Simulation summary

InGaAl3As5 (Imm2) by PBEsol (remark: without LO-TO splitting) → top optical phonon 375 cm-1
Al5As2P3 (R3m) by PBEsol (remark: without LO-TO splitting) → top optical phonon 453 cm-1
Mg2SiO4 (P-3m1), +3% biaxial strain in the (0001) plane by r2SCAN (remark: without LO-TO splitting) → top optical phonon 974 cm-1; vs experiment: unstrained Mg2SiO4 (Fd-3m): highest zone-centre phonon = 834 cm⁻¹ (Raman)
NbPd2Zn3 (P4mm) by PBEsol (remark: without LO-TO splitting) → top optical phonon 226 cm-1
RhPdO2 (R-3m), -2% uniaxial strain along [11-20] by PBEsol (remark: without LO-TO splitting) → top optical phonon 672 cm-1; vs experiment: unstrained RhPdO2 (delafossite, R-3m): highest zone-centre phonon = 664 cm⁻¹ (A1g, highest of Raman-active modes only, Raman scattering)
ordered Cs0.25Rb0.75Cl2 (Cm) by PBEsol (remark: without LO-TO splitting) → top optical phonon 332 cm-1
ordered Ta2W0.5Mo0.5 (P4/mmm) by PET-OMat-S (machine-learned potential) (remark: without LO-TO splitting) → top optical phonon 209 cm-1
TaW3Mo4 (Pmmm), -0.75% biaxial strain in the (100) plane by PET-OMat-S (machine-learned potential) (remark: without LO-TO splitting) → top optical phonon 263 cm-1
Ca2Co3Au (R-3m), +2% (10-10) biaxial strain, out-of-plane dimension fixed by r2SCAN (remark: without LO-TO splitting) → top optical phonon 230 cm-1
wurtzite CdTe (P63mc) by PET-OMat-S (machine-learned potential) (remark: without LO-TO splitting) → top optical phonon 134 cm-1; vs experiment: CdTe (F-43m): highest zone-centre phonon = 141 cm⁻¹ (Raman scattering)
In5Ga2P5As2 (R3m), 3 GPa by PBEsol (remark: without LO-TO splitting) → top optical phonon 377 cm-1
MgZn2Se3 (P3m1) by PET-MAD-S 1.6 (machine-learned potential) (remark: without LO-TO splitting) → top optical phonon 318 cm-1
TaZrV2N4 (Pmm2) by PBEsol (remark: without LO-TO splitting) → top optical phonon 718 cm-1
NiAs-type NbS, +1.5% (10-10) biaxial strain by HISS (remark: without LO-TO splitting) → top optical phonon 382 cm-1
Ga2At3 (I41/amd) by PET-MAD-S 1.6 (machine-learned potential) (remark: without LO-TO splitting) → top optical phonon 124 cm-1
Li2TeIBr5 (Cm), -2% uniaxial strain along [100] by r2SCAN+D3(BJ) (remark: without LO-TO splitting) → top optical phonon 274 cm-1
RbCaSbCl6 (P312) by MACE-MPA-0+D3(BJ) (machine-learned potential) (remark: without LO-TO splitting) → top optical phonon 252 cm-1
ordered In0.25Ga0.75Sb (P3m1) by PET-MAD-S 1.6 (machine-learned potential) (remark: without LO-TO splitting) → top optical phonon 217 cm-1
CaCd2In (Fm-3m) by PET-OMAD-S (machine-learned potential) (remark: without LO-TO splitting) → top optical phonon 180 cm-1
1T-SiTe2, -1.2% (0001) biaxial strain by LDA (remark: without LO-TO splitting) → top optical phonon 298 cm-1
Cs2PtCl2Br2 (Pmm2), -2% (001) biaxial strain by PBEsol (remark: without LO-TO splitting) → top optical phonon 314 cm-1
Ga5PAsSb3 (R3m) by PBEsol (remark: without LO-TO splitting) → top optical phonon 339 cm-1
BeSO4 (I-4), at 1.5 GPa by PBEsol (remark: without LO-TO splitting) → top optical phonon 1117 cm-1
FrOsF6 (R-3m), -2% (10-10) biaxial strain by PBEsol (remark: without LO-TO splitting) → top optical phonon 665 cm-1
Mg2AuGaSe4 (I-42m), 4 GPa by PBEsol (remark: without LO-TO splitting) → top optical phonon 315 cm-1
NaSbSe2 (R-3m), +1.5% (11-20) biaxial strain, out-of-plane dimension fixed by r2SCAN (remark: without LO-TO splitting) → top optical phonon 188 cm-1
SrZn2F6 (C2/m), -1.2% (001) biaxial strain by r2SCAN (remark: without LO-TO splitting) → top optical phonon 469 cm-1
RuCuIn (P4/nmm) by HSE06 (remark: without LO-TO splitting) → top optical phonon 276 cm-1
Ba2PbF6 (Immm) by r2SCAN (remark: without LO-TO splitting) → top optical phonon 311 cm-1
Rb2LiAlF6 (P-3m1), -2% (11-20) biaxial strain by HSE06 (remark: without LO-TO splitting) → top optical phonon 716 cm-1
ordered Ba0.5Sr0.5Te (R3m) by PBEsol (remark: without LO-TO splitting) → top optical phonon 142 cm-1
Ga3AlB3N7 (R3m), at 4 GPa by r2SCAN (remark: without LO-TO splitting) → top optical phonon 1228 cm-1